ordered Si0.5Ge2.5N4 (#6), +1.8% shear strain between [001] and [010]
functional: DFT-r2SCAN
energy relative to the unstrained cell: 0.959 meV/atom
shear stress: 1.422 GPa

RuS2 (Pnnm)
functional: DFT-PBEsol
volume: 15 Å³/atom
experiment: RuS2 (Pa-3): volume 14.72 Å³/atom (diffraction)

Au3CuIn2 (P3m1), on the lattice of Au3AgIn2
functional: DFT-PBEsol
mean distance to the nearest neighbour: 2.785 Å
mean distance from the Cu site to its 6 nearest neighbours: 2.698 Å

3R-Ta2CS2, +2% biaxial strain in the (0001) plane
functional: HISS
density of states within about 0.2 eV of the Fermi level: 0.226 states/eV per atom